| crystal | symmetry | case | observed | functional | remark | atomic volume [Å³/atom] |
|---|---|---|---|---|---|---|
| BaNi2Si | Pmmn, #59 | - | - | MACE-MPA-0 (machine-learned potential) | - | 20.4 |
| Sr3TiGeO7 | I4mm, #107 | - | - | HSE06 | - | 12.5 |
| BiSbTe2Se2 | Cm, #8 | at 0.5 GPa | - | r2SCAN | - | 33.4 |
| CdZnSe2 | P3m1, #156 | -1.2% biaxial strain in the (0001) plane | - | PBEsol | - | 24.9 |
| K4Ag3AuZr2S8 | C2, #5 | - | - | PBEsol | - | 25.3 |
| C14H4Te12 | P-1, #2 | at 4.5 GPa | - | rVV10 | - | 17.8 |
| TaRh2B4 | Immm, #71 | - | - | HSE06 | - | 9.4 |
| Mg2ZrTiO6 | R3, #146 | +1% biaxial strain in the (11-20) plane | - | SevenNet-0 (machine-learned potential) | - | 11.4 |
| Ga | Pm-3n, #223 | - | Ga (Cmcm): volume = 18.63 Å³/atom (220 K, diffraction) | r2SCAN | - | 18.3 |
| Zr3WN6 | Cmc21, #36 | - | - | PET-OMAD-S (machine-learned potential) | - | 12.2 |
| C7H7NO3S | P-1 | at 4 GPa | C7H7NO3S (P-1) at ambient pressure: volume = 10.10 Å³/atom (120 K, diffraction) | r²SCAN+D3(BJ) | - | 8.3 |
| TaTi2Se4Te2 | P3m1, #156 | +1% biaxial strain in the (0001) plane | - | r²SCAN+D3(BJ) | - | 24.8 |
| C5RuSe5 | C2/c, #15 | - | - | rVV10 | - | 24.8 |
| C12H30I4N2 | C2/m | at 3 GPa | C12H30I4N2 (C2/m) at ambient pressure: volume = 11.72 Å³/atom (295 K, diffraction) | WC | - | 9.3 |
| CuSO4 | C2/c, #15 | - | CuSO4 (Pnma): volume = 11.27 Å³/atom (100 K, diffraction) | mBEEF | - | 13.4 |
| UAg2Si2 | I4/mmm, #139 | - | - | PBEsol | - | 17.6 |
| BaVNiP2 | I-4m2 | +2% biaxial strain in the (001) plane | - | MACE-MPA-0 (machine-learned potential) | - | 20.0 |
| C4H7I2NS2 | Cc, #9 | +1.6% uniaxial strain along [010] | unstrained C4H7I2NS2 (Cc): volume = 15.58 Å³/atom (293 K, diffraction) | PET-MAD-S 1.6 (machine-learned potential) | - | 15.9 |
| YGeTaO6 | P312, #149 | - | - | PBEsol | - | 12.1 |
| Nb7Co6 | R-3m, #166 | +1.5% uniaxial strain along [11-20] | - | r2SCAN | - | 14.2 |
| Mn4SnC2As | P-6m2, #187 | - | - | HSEsol | not the ground state; doubtful | 13.2 |
| Fe4IrNiGe2 | P-4m2, #115 | - | - | r2SCAN | doubtful: it relaxed to a cell whose proportions differ from the given one's by over 8% | 12.4 |
| Tl2PbMo2O8 | R-3m, #166 | - | - | MACE-MPA-0 (machine-learned potential) | - | 19.0 |
| In8Al2P8BiSb | Pm | +2% biaxial strain in the (010) plane | - | PET-OMat-S (machine-learned potential) | - | 28.2 |